Within PBEsol+U, TiCa2O4 [No. 139] is found to have a calculated VBM–CBM gap of 2.4 eV.
Within r2SCAN, Cu2Sr3BaO4Se2 [No. 107] is found to have a mean atomic volume of 18 A^3/atom.
KRbBr2F2 [No. 63] was studied in PBEsol+D3(BJ), where its calculated VBM–CBM gap equals 1.9 eV.
Within LDA, Ga6PAs5 [No. 115] (remark: doubtful: it includes the strain energy of another functional's geometry) is found to have an E_f of -0.3 eV/atom.
As measured, unstrained InN (P63mc) has a band gap of 0.7 eV (photoluminescence). Within HSE06, InN (-1.5% uniaxial strain along [1-100]) is found to have a calculated smallest valence-to-conduction band gap at the same k-point of 0.656 eV.
CuCo3Ti2 [No. 166] was studied in PBEsol, where its E_f equals -0.2 eV/atom.
Within WC, fluorite CaF2 (-2% uniaxial strain along [110]) is found to have an E_strained − E_unstrained of 1.682 meV/atom and a uniaxial stress σ (positive in tension) of -2.010 GPa.
CaSi2Al2 [No. 129] was studied in PET-OMat-S (machine-learned potential) (remark: without LO-TO splitting), where its ω_max(Γ) equals 377 cm^-1.
Experimentally, unstrained MoGe2 (Pnma) has a volume of 15.65 Å³/atom (diffraction). Within r2SCAN, tetragonal MoGe2 (+1.6% uniaxial strain along [001]) is found to have a mean atomic volume of 15 A^3/atom.
Within PBEsol, VTi2Ge6 [No. 21] is found to have a minimum optical phonon frequency ω_min at the Γ point (imaginary modes negative) of 99.85 cm^-1, an electron-phonon coupling constant λ of 0.261 and an electron MFP at room temperature of 9.417 nm.
NbSc2LiO6 [No. 146] was studied in PBEsol (remark: doubtful), where its directional harmonic mean hole mass ⟨1/m_h*⟩⁻¹ equals 3.530 m0.
Within PBEsol, VAg3Se4 [No. 215] (remark: doubtful) is found to have a m_e* of 3.60 m0.
Within MACE-MPA-0 (machine-learned potential), W4Ti [No. 87] is found to have a mean atomic volume of 16 A^3/atom.
PbAg2GeCl6 [No. 146] was studied in PBEsol (remark: without LO-TO splitting), where its ω_max(Γ) equals 242 cm^-1.
Within r2SCAN, orthorhombic WP (+1% biaxial strain in the (010) plane) is found to have a longest P bond length in the first coordination shell of 2.835 angstrom and a strain perpendicular to the (010) plane of -0.772 %.
Ga4Te3Se [No. 156] (+2.25% shear strain between [0001] and [11-20]) was studied in r2SCAN+D3(BJ) (remark: without LO-TO splitting), where its ω_max(Γ) equals 294 cm^-1.
Within HSE06, Ga3Ca2Sr [No. 123] is found to have a mean atomic volume of 26 A^3/atom.
Al2GaIn2P5 [No. 160] was studied in MVS, where its calculated VBM–CBM gap equals 1.8 eV.
MoNbS4 [No. 6] was studied in r2SCAN+D3(BJ), where its density equals 4.755 g/cc, its mean nearest-neighbor separation equals 2.419 angstrom, its average distance from Mo to its 6 nearest neighbors equals 2.416 angstrom and its average distance from Nb to its 6 nearest neighbors equals 2.452 angstrom.
SiH [No. 166] was studied in HSE06+D3, where its calculated smallest valence-to-conduction band gap at the same k-point equals 3.156 eV.
GaTa3C [No. 63] was studied in PBEsol, where its mean density of states in a window of roughly ±0.2 eV centred on E_F equals 0.384 states/eV per atom, its G_VRH equals 109.0 GPa, its Young's modulus (Voigt–Reuss–Hill average) equals 282.9 GPa, its ν_H equals 0.297, its longitudinal wave velocity of the polycrystalline aggregate equals 5.121 km s⁻¹ and its aggregate shear-wave velocity V_S equals 2.750 km s⁻¹.
Within r2SCAN, BeHgCd2S4 [No. 25] (remark: doubtful) is found to have a directional harmonic mean hole mass ⟨1/m_h*⟩⁻¹ of 0.436 m0.
Within N12, antifluorite Na2S [Fm-3m] is found to have a calculated VBM–CBM gap of 2.7 eV.
CuTi2B2 [No. 65] was studied in r2SCAN, where its minimum optical phonon frequency ω_min at the Γ point (imaginary modes negative) equals 189.2 cm^-1.